As measured, LiInS2 (Pna21) has a volume of 22.43 Å³/atom (diffraction). When chalcopyrite LiInS2 (space group I-42d) is calculated with PET-OMat-S (machine-learned potential), the volume is 23 Å³ per atom. We ran r2SCAN meta-GGA on K2NaZnF6 (space group I4/m) (remark: doubtful) and found that its volume is 14 Å³ per atom. We ran DFT-LDA on Mg3HgSSe3 (space group Pm) and found that its volume is 26 Å³ per atom. We ran PET-OMat-S (machine-learned potential) on GaZnCuIr (space group I-4m2) (-1.2% biaxial strain in the (001) plane) and found that its volume is 14 Å³ per atom.